Simulation summary

trigonal GaGeP (P3m1), +3% shear strain between [0001] and [11-20] by BLYP (remark: doubtful: the gap is so narrow that the bands may be crossed or inverted) → calculated direct gap E$_{g}$,dir 0.032 eV
Si3CSn2 (Imm2) by PET-OMAD-S (machine-learned potential) → Voigt–Reuss–Hill shear modulus 30.50 GPa, Young's modulus (Voigt–Reuss–Hill average) 81.74 GPa, Hill-averaged Poisson ratio 0.340, empirically estimated Vickers hardness 4.605 GPa, polycrystalline longitudinal elastic wave velocity v$_{l}$ 5.267 km s⁻¹, transverse acoustic velocity v$_{T}$ in polycrystalline form 2.592 km s⁻¹
HfTaW4C4 (P2/m) by DFT-PBEsol → density ρ 15.90 g cm⁻³, mean nearest-neighbor separation 2.137 Å, a 5.293 Å, unit cell dimension b 3.050 Å, lattice constant c 7.607 Å, conventional-cell β 103.6 °
hexagonal NiSn (P6$_{3}$/mmc), +1.5% uniaxial strain along [0001] by DFT-r2SCAN (remark: without LO-TO splitting) → top zone-centre optical mode 245 cm-1
Au2HgSnTe4 (I-42m) by optB88-vdW → calculated bandgap energy 0.00 eV
Zr2AuCu (P4/mmm) by DFT-PBEsol → bulk modulus 141 GPa
monoclinic BaBr$_{2}$O$_{2}$SrZn (Cm) by RS-DDH → calculated bandgap energy 6.09 eV
tetragonal MgNOSc (P4/mmm), +2.4% uniaxial strain along [001], other dimensions held by DFT-r2SCAN → mean nearest-neighbor separation 2.203 Å, minimum distance from O to its nearest neighbors 2.203 Å, longest O bond length in the first coordination shell 2.238 Å
inverse Heusler Fe2CoSi (F-43m), +1.5% biaxial strain in the (001) plane by DFT-PBEsol → D(E) averaged from about 0.2 eV below to about 0.2 eV above E$_{F}$ 0.410 states/eV per atom, average Fermi velocity 4.048 10⁵ m/s, spin polarisation in the vicinity of the Fermi level 41.04 %, max. atomic spin moment m$_{s}$ 2.635 μ_B, strain energy per atom 3.688 meV atom⁻¹, half-trace of the in-plane stress tensor (compression negative) 3.745 GPa
tetragonal Au$_{3}$Cu (P4/mmm) by DFT-r2SCAN → volume per atom 16.0 Å^3/atom; vs measured: Au3Cu (Pm-3m): volume = 17.07 Å³/atom (diffraction)
rhombohedral manganese metal (R-3m), -1% biaxial strain in the (0001) plane by MEAM (force field) → volume per atom 12.4 Å^3/atom; vs measured: unstrained Mn (I-43m): volume = 12.21 Å³/atom (298 K, diffraction)
CdPb3Se2STe (Cm) by DFT-r2SCAN (remark: doubtful) → hole effective mass m$_{h}$* harmonically averaged over directions 0.624 mₑ